First-principles data

| Crystal | Space group | Case | Functional | Remark | Result | measured |
|---|---|---|---|---|---|---|
| hafnium cobalt nickel silicide (HfCoNiSi3) | R3m | at 8 GPa | PET-OMat-S (machine-learned potential) | - | lowest zone-center optical phonon frequency (negative if imaginary) 115.0 1/cm | - |
| indium yttrium aluminum nitride (InY2AlN4) | I-4 | - | DFT-HSE06 | - | lowest zone-center optical phonon frequency (negative if imaginary) 159.0 1/cm | - |
| AgInSn | P63mc | - | mBEEF | doubtful: it includes the strain energy of another functional's geometry | ΔE_f 0.00 eV per atom | - |
| sodium magnesium silver fluoride (NaMgAgF6) | P312 | constrained to the NaMgCuF6 lattice | DFT-HSE06 | doubtful: a missing or small moment may come from starting with too little spin, or none | DOS within ~0.2 eV of E_F 1.006 states/eV per atom | - |
| KSbF6 (potassium hexafluoroantimonate) | Fm-3m | - | HLE16 | - | direction-averaged optical dielectric constant 1.512; static refractive index n(0) averaged over directions 1.230; optical birefringence (extraordinary minus ordinary) 0.000 | - |
| Ag2Pd3Sn2 | R3m | - | DFT-PBEsol | - | ΔE_f -0.36 eV per atom | - |
| intermetallic YAg2Zn2 | I4/mmm | under biaxial strain of -2.4% in the (110) plane | PET-OMat-S (machine-learned potential) | - | cell volume per atom 19.2 Å³/atom | - |
| BiSrAsO6 | P312 | +2.4% biaxial strain in (0001), no Poisson relaxation | DSH | - | theoretical E_g 4.28 eV | - |
| intermetallic YCu3Al2 | Cmmm | - | SCAN | - | DOS within ~0.2 eV of E_F 0.368 states/eV per atom | - |
| YTi2Fe3 | P4/mmm | - | DFT-HSE06 | - | B_0 160 GPa | - |
| SnCdAsSb | Cc | - | rVV10 | - | cell volume per atom 33.3 Å³/atom | - |
| Ga6PSb5 | Pmm2 | - | PET-OMat-S (machine-learned potential) | - | B_0 47 GPa | - |
| C54-titanium disilicide | - | +2% biaxial strain in (010), no Poisson relaxation | DFT-r2SCAN | - | DOS within ~0.2 eV of E_F 0.360 states/eV per atom; direction-averaged Drude plasma frequency 5.193 eV; orientation-averaged ρλ product 12.39 10⁻¹⁶ Ω m²; E(ε) − E(0) 15.75 meV atom⁻¹; average in-plane stress (tensile positive) 8.462 GPa | unstrained TiSi2 (Fddd): plasma energy = 4.2 eV (Drude fit to optical constants) |
| titanium tantalum tungsten silicide (TiTaW2Si2) | Fmm2 | - | DFT-HSE06 | - | ΔE_f -0.45 eV per atom | - |
| indium gallium phosphide (InGa4P5) | I-4m2 | - | DFT-PBEsol | - | CBM effective mass 0.16 m0 | - |
| Co4Mn3Fe | Im-3m | - | r²SCAN+rVV10 | - | DOS within ~0.4 eV of E_F 0.661 states/eV per atom; degree of spin polarisation around E_F 53.50 %; maximum atom-resolved spin moment 3.059 Bohr magnetons; excess enthalpy over a mechanical mixture of Pm-3m CoFe and Pm-3m CoMn -10.90 meV atom⁻¹ | - |
| InTaO4 (indium tantalate) | Cmmm | - | PET-OMAD-S (machine-learned potential) | - | lowest zone-center optical phonon frequency (negative if imaginary) -28.12 1/cm | - |
| Na2LiInCl6 | R3 | - | DFT-PBEsol | - | CBM effective mass 0.77 m0 | - |
| intermetallic AuPd | Pmmn | - | AM05 | doubtful | ⟨v_F⟩ 3.206 10⁵ m/s | - |
| francium silver bromide (Fr4AgBr3) | Cmmm | - | DFT-r2SCAN | without LO-TO splitting | top zone-centre optical mode 76 1/cm | - |
| Mn2LaGe2N | Cmmm | +2% biaxial strain in (001), no Poisson relaxation | DFT-HSE06 | - | theoretical E_g 0.00 eV | - |
| Hg3Mg2Se3Te2 | R3m | under biaxial strain of -1.5% in the (0001) plane | B3PW91 | - | theoretical direct gap E_g,dir 0.345 eV | - |
| LuNbO4 (lutetium niobate) | P2_1/c | - | r²SCAN+D3(BJ)-ATM | - | lowest zone-center optical phonon frequency (negative if imaginary) -131.2 1/cm; direction-averaged optical dielectric constant 5.093; static refractive index n(0) averaged over directions 2.257 | - |
| Sc3Cu3SeS5 | P31m | - | PET-OMat-S (machine-learned potential) | - | ΔE_f -1.07 eV per atom | - |
| Zn4SeS3Br4 | P1 | - | TASK | - | m_h* (harmonic average over directions) 1.125 m0 | - |
| ScInGaAl3P6 | P3 | - | GFN1-xTB (tight binding) | - | cell volume per atom 21.9 Å³/atom | - |
| Al2InAsSb2 | P3m1 | - | DFT-HSE06 | - | theoretical E_g 0.42 eV | - |
| VAsP | C2/m | - | DFT-r2SCAN | - | B_0 140 GPa | - |
| AlN (aluminum nitride) | R3m | - | DFT-PBEsol | without LO-TO splitting | top zone-centre optical mode 844 1/cm | AlN (F-43m): highest zone-centre phonon = 646 cm⁻¹ (film, infrared spectroscopic ellipsometry) |
| Ag2CdI4 (silver cadmium iodide) | I-42m | under biaxial strain of +2.4% in the (100) plane | vdW-DF-cx | - | cell volume per atom 35.3 Å³/atom | - |
| CuPdIn | C2/m | - | DFT-PBEsol | - | DOS within ~0.2 eV of E_F 0.395 states/eV per atom; G_Hill 34.48 GPa; Hill-averaged Young's modulus 95.49 GPa; direction-averaged Drude plasma frequency 7.215 eV; orientation-averaged ρλ product 8.679 10⁻¹⁶ Ω m²; ν (Hill average) 0.385 | - |
| Mn2Fr2Br5Cl | Amm2 | - | DFT-r2SCAN | not the ground state | ΔE_f -1.75 eV per atom | - |